{"formula": "NbAg intermetallic", "sg": "Cmmm, No. 65", "xc": "PBE", "bulk modulus B_0 [GPa]": 137}
{"formula": "PbSrHfTiO6", "sg": "Pmm2", "xc": "HSE06", "computed band-gap energy [eV]": 3.74}
{"formula": "SnCdSe₂ (tin cadmium selenide)", "sg": "P-6m2, No. 187", "xc": "rev-vdW-DF2", "computed band-gap energy [eV]": 0.00}
{"formula": "VGeGa", "sg": "Fdd2, No. 43", "case": "using the VGeSi cell parameters", "xc": "AM05", "N(E) within ~0.2 eV of E_F [states/eV per atom]": 0.419}
{"formula": "HfZrGeN", "sg": "R3m, No. 160", "case": "+3% uniaxial deformation along [0001]", "xc": "PBEsol", "remark": "doubtful", "strain energy [meV/atom]": 5.589}
{"formula": "Zr₃C₂ (zirconium carbide)", "sg": "P6₃/mmc, No. 194", "xc": "vdW-DF-C09", "remark": "doubtful: it includes the strain energy of another functional's geometry", "formation energy per atom [eV/atom]": -0.83}
{"formula": "YAl₄GaN₆ (yttrium aluminum gallium nitride)", "sg": "P3m1, No. 156", "xc": "r²SCAN+rVV10", "volume per atom [Å3/atom]": 11.6}
{"formula": "high-pressure rhombohedral KO₃Cl", "case": "using the KO₃Br cell parameters", "experiment": "unstrained KO3Cl (P21/m): static permittivity = 5.1 (298 K, at 60 MHz)", "xc": "PBEsol", "ε_s": 7.3}
{"formula": "BaSrZr₂O₆ (barium strontium zirconium oxide)", "sg": "P4/mmm, No. 123", "case": "+2.4% (001) biaxial strain", "xc": "rigid-ion Morse (force field)", "strain energy [meV/atom]": 20.62, "average in-plane stress (σ_xx + σ_yy)/2 (tensile > 0) [GPa]": 8.845}
{"formula": "CsCl-type CoHf", "case": "pressurized to 12 GPa", "xc": "PBE", "remark": "not the ground state; doubtful", "N(E) within ~0.2 eV of E_F [states/eV per atom]": 1.028, "maximum site-projected spin moment [μB]": 0.001}
{"formula": "SiC", "sg": "P-6m2", "experiment": "SiC (phase not stated): formation enthalpy = -65.3 kJ/mol (298 K)", "xc": "PBEsol", "formation energy per atom [eV/atom]": 0.96}
{"formula": "cubic ZrPbO₃", "experiment": "ZrPbO3 (orthorhombic perovskite, Pbam): bulk modulus = 154 GPa", "xc": "optB88-vdW", "bulk modulus B_0 [GPa]": 161}
{"formula": "beta-FeB", "sg": "Pnma, No. 62", "case": "+1.6% equibiaxial strain in (001), other strain components zero", "experiment": "unstrained FeB (Pnma): band gap = 0 eV (a metal, no gap)", "xc": "r²SCAN", "computed band-gap energy [eV]": 0.00}
{"formula": "InGaAlSb3", "sg": "Imm2", "case": "-2% biaxial strain in the (100) plane", "xc": "B3LYP", "computed min. direct gap [eV]": 1.221}
{"formula": "Ni₃Sn₃Bi intermetallic", "sg": "Cm, No. 8", "xc": "PBE", "volume per atom [Å3/atom]": 19.2}
{"formula": "tetragonal Ru₂Sr₃O₇", "case": "-2.25% uniaxial deformation along [110]", "xc": "PBE", "N(E) within ~0.4 eV of E_F [states/eV per atom]": 0.417, "near-E_F spin polarization [%]": -24.12, "maximum site-projected spin moment [μB]": 1.314, "strain energy [meV/atom]": 3.916, "σ_uniaxial (tensile > 0) [GPa]": -3.664}
{"formula": "Li₈TiO₆ (lithium titanium oxide)", "sg": "P6₃cm, No. 185", "xc": "LDA", "volume per atom [Å3/atom]": 9.0}
{"formula": "BaSe₃ (barium selenide)", "sg": "P-42₁m, No. 113", "case": "+2.25% (001) biaxial strain", "experiment": "unstrained BaSe3 (P-421m): smallest direct gap = 1.7 eV (powder, optical absorption edge)", "xc": "PBEsol", "computed min. direct gap [eV]": 1.028}
{"formula": "RuNiGa₂ intermetallic", "sg": "P4/mmm, No. 123", "case": "[100]–[001] shear strain: +1.5%", "xc": "PBEsol", "DOS at the Fermi level [states/eV per atom]": 0.340, "average Fermi velocity [10⁵ m/s]": 5.521}
{"formula": "Zn4InGaO7", "sg": "P63/mmc", "case": "+2.4% biaxial strain in the (0001) plane, other dimensions held", "xc": "r²SCAN", "conduction-band effective mass [m_0]": 0.19}
{"formula": "GaSe", "sg": "P-6m2", "experiment": "smallest direct gap = 2.02 eV (2H epsilon layered hexagonal, 300 K, optical absorption)", "xc": "PBEsol+D3(BJ)+SOC", "computed min. direct gap [eV]": 0.676}
{"formula": "Sr₂N (strontium nitride)", "sg": "R-3m, No. 166", "case": "+0.5% uniaxial deformation along [0001]", "xc": "PET-OMAD-S (machine-learned potential)", "volume per atom [Å3/atom]": 30.7}
{"formula": "CdAlGaS₄ (cadmium aluminum gallium sulfide)", "sg": "I-4, No. 82", "case": "-3% equibiaxial strain in (110), other strain components zero", "xc": "PBE", "harmonic average of the effective mass of holes over crystal directions [m_0]": 0.470}
{"formula": "TiSe₂ (titanium selenide)", "case": "atomically thin sheet", "xc": "r²SCAN", "work function φ [eV]": 5.43}